Calculated properties

compound, method, average volume per atom [Å³ per atom], experimental value
B2 ruthenium aluminide, LAK, 13.5, volume 13.39 Å³/atom (diffraction)